First-principles data

Task: estimate the r2SCAN+rVV10 result for CrOF (space group I4/m).
Answer: largest atomic magnetic moment 2.38 μB, saturation magnetization 0.93 T and E(lowest non-FM order) − E(FM) 3 meV per magnetic atom

Task: estimate the r²SCAN result for KCrS (space group P4/nmm).
Answer: largest atomic magnetic moment 3.65 μB, saturation magnetization 0.00 T and E(lowest non-FM order) − E(FM) -506 meV per magnetic atom

Q: What does GGA-PBE give for Pa5U2N12 (space group P-1)?
A: The largest atomic magnetic moment is 0.33 μB, the saturation magnetization is 0.04 T, the absolute DOS spin polarization at E_F is 99 % and the E(lowest non-FM order) − E(FM) is 2 meV per magnetic atom.

Task: estimate the r²SCAN result for Y₃FeNi₈ (space group R3̄m).
Answer: largest atomic magnetic moment 2.82 μB, saturation magnetization 0.29 T, absolute DOS spin polarization at E_F 62 % and E(lowest non-FM order) − E(FM) 63.9 meV per magnetic atom

Q: What does r2SCAN+U give for K₂CoFeO₄ (space group P222₁)?
A: The largest atomic magnetic moment is 3.67 μB, the saturation magnetization is 0.00 T and the E(lowest non-FM order) − E(FM) is -302 meV per magnetic atom.

Q: What does r2SCAN+U give for MnFeF4 (space group C2/m)?
A: The largest atomic magnetic moment is 4.23 μB, the saturation magnetization is 0.78 T and the E(lowest non-FM order) − E(FM) is -14.4 meV per magnetic atom.

Task: estimate the r2SCAN+rVV10 result for CuBe₃S₄ (space group I4̄2m).
Answer: largest atomic magnetic moment 0.28 μB, saturation magnetization 0.00 T, absolute DOS spin polarization at E_F 0.0 % and E(lowest non-FM order) − E(FM) -8 meV per magnetic atom

Task: estimate the r²SCAN result for CrFe₂Co₂B₅ (space group P2₁/m) (remark: the magnetic order is undecided).
Answer: largest atomic magnetic moment 2.09 μB and E(lowest non-FM order) − E(FM) -3 meV per magnetic atom

Task: estimate the r2SCAN+U+rVV10 result for SrMn₂O₄ (space group P2₁/c).
Answer: largest atomic magnetic moment 3.20 μB, saturation magnetization 0.00 T and E(lowest non-FM order) − E(FM) -93 meV per magnetic atom

Task: estimate the r²SCAN result for RbNiO (space group Cmcm).
Answer: largest atomic magnetic moment 0.62 μB, saturation magnetization 0.00 T and E(lowest non-FM order) − E(FM) -9.9 meV per magnetic atom

Q: What does HSE06 give for KMoO₃ (space group Pm3̄m)?
A: The largest atomic magnetic moment is 0.07 μB and the saturation magnetization is 0.03 T.

When MnS (α, Fm-3m) is measured, the ordered moment is 5 μB (for Mn, 4.2 K).
Q: What does GGA-PBE give for MnS (space group P-43m)?
A: The largest atomic magnetic moment is 3.78 μB and the saturation magnetization is 0.67 T.

Task: estimate the GGA-PBEsol result for HfTaCo₂ (space group Fm3̄m).
Answer: largest atomic magnetic moment 0.90 μB, saturation magnetization 0.00 T, absolute DOS spin polarization at E_F 0.0 % and E(lowest non-FM order) − E(FM) -36 meV per magnetic atom

Experiment gives BaNiF4 (Cmc21) an ordered moment of 2 μB (for Ni, approximate; moments along b axis).
Q: What does r2SCAN+U give for barium nickel tetrafluoride (space group Cmc2₁)?
A: The largest atomic magnetic moment is 1.73 μB, the saturation magnetization is 0.00 T and the E(lowest non-FM order) − E(FM) is -31 meV per magnetic atom.

When FeO (Fm-3m) is measured, the ordered moment is 4.03 μB (for Fe, for the composition Fe₀.₉₉O, at 8 K, by neutron diffraction, on a powder).
Q: What does r2SCAN+rVV10 give for iron monoxide (space group I4̄m2)?
A: The largest atomic magnetic moment is 3.05 μB, the saturation magnetization is 0.00 T and the E(lowest non-FM order) − E(FM) is -33 meV per magnetic atom.

Q: What does r²SCAN give for NiMnVO5 (space group C2/c)?
A: The largest atomic magnetic moment is 3.27 μB, the saturation magnetization is 0.25 T and the E(lowest non-FM order) − E(FM) is -18 meV per magnetic atom.

Task: estimate the r²SCAN result for Na₅Mn₅P₄N (space group C2/m).
Answer: largest atomic magnetic moment 3.75 μB, saturation magnetization 0.00 T and E(lowest non-FM order) − E(FM) -570 meV per magnetic atom

Q: What does GGA-PBE give for EuPt₂In (space group Cmc2₁)?
A: The largest atomic magnetic moment is 6.61 μB, the saturation magnetization is 0.00 T, the absolute DOS spin polarization at E_F is 0.0 % and the E(lowest non-FM order) − E(FM) is -2 meV per magnetic atom.

Q: What does r²SCAN give for Zr₂AuAl₃ (space group R3̄m)?
A: The largest atomic magnetic moment is 0.26 μB, the saturation magnetization is 0.08 T, the absolute DOS spin polarization at E_F is 2 % and the E(lowest non-FM order) − E(FM) is 2 meV per magnetic atom.

Task: estimate the GGA-PBE result for SmCu2O4 (space group C2/c) (remark: 4f moments left out).
Answer: largest atomic magnetic moment 0.39 μB, saturation magnetization 0.00 T, absolute DOS spin polarization at E_F 0.0 % and E(lowest non-FM order) − E(FM) -1 meV per magnetic atom

Q: What does r²SCAN give for LiNiFeO₄ (space group Imma)?
A: The largest atomic magnetic moment is 3.84 μB, the saturation magnetization is 0.00 T and the E(lowest non-FM order) − E(FM) is -294 meV per magnetic atom.

Task: estimate the r2SCAN+rVV10 result for nickel thiogallate (space group P3̄m1).
Answer: largest atomic magnetic moment 1.41 μB, saturation magnetization 0.00 T and E(lowest non-FM order) − E(FM) -10 meV per magnetic atom

Q: What does r2SCAN+U give for Fe₃O₄F (space group C2)?
A: The largest atomic magnetic moment is 3.91 μB, the saturation magnetization is 0.00 T and the E(lowest non-FM order) − E(FM) is -156 meV per magnetic atom.

Q: What does r2SCAN+U give for Pb₆Fe₂O₉ (space group I4/mmm)?
A: The largest atomic magnetic moment is 3.65 μB, the saturation magnetization is 0.00 T and the E(lowest non-FM order) − E(FM) is -278.3 meV per magnetic atom.

Task: estimate the r²SCAN result for FeCo₄Al₃ (space group Im3̄m).
Answer: largest atomic magnetic moment 2.85 μB, saturation magnetization 0.65 T and absolute DOS spin polarization at E_F 98 %

Task: estimate the HSE06 result for Co₈O(PO₄)₄Cl₃ (space group P1).
Answer: largest atomic magnetic moment 2.84 μB and saturation magnetization 0.03 T

Q: What does r²SCAN give for U₂PS (space group R3̄m)?
A: The largest atomic magnetic moment is 2.27 μB, the saturation magnetization is 0.69 T, the absolute DOS spin polarization at E_F is 9 % and the E(lowest non-FM order) − E(FM) is 23 meV per magnetic atom.

Task: estimate the r2SCAN+rVV10 result for Mn₃Cu₄Be₂Bi (space group P4/nmm).
Answer: largest atomic magnetic moment 3.81 μB, saturation magnetization 0.28 T and absolute DOS spin polarization at E_F 15 %

Task: estimate the r2SCAN+U result for Li₇Co₃O₁₀ (space group C2/m).
Answer: largest atomic magnetic moment 1.47 μB, saturation magnetization 0.00 T and E(lowest non-FM order) − E(FM) -1 meV per magnetic atom

Q: What does r²SCAN give for Y₄MgNi₂BiF (space group I4/mcm) (remark: the magnetic order is undecided)?
A: The largest atomic magnetic moment is 0.10 μB, the saturation magnetization is 0.10 T, the absolute DOS spin polarization at E_F is 5 % and the E(lowest non-FM order) − E(FM) is 3.7 meV per magnetic atom.

Task: estimate the HSE06 result for LuMgV₂O₆ (space group P1).
Answer: largest atomic magnetic moment 1.46 μB, saturation magnetization 0.33 T and E(lowest non-FM order) − E(FM) 0.0 meV per magnetic atom

Q: What does r²SCAN give for Ca2YOsO6 (space group P21/c)?
A: The largest atomic magnetic moment is 1.39 μB, the saturation magnetization is 0.00 T and the E(lowest non-FM order) − E(FM) is -31 meV per magnetic atom.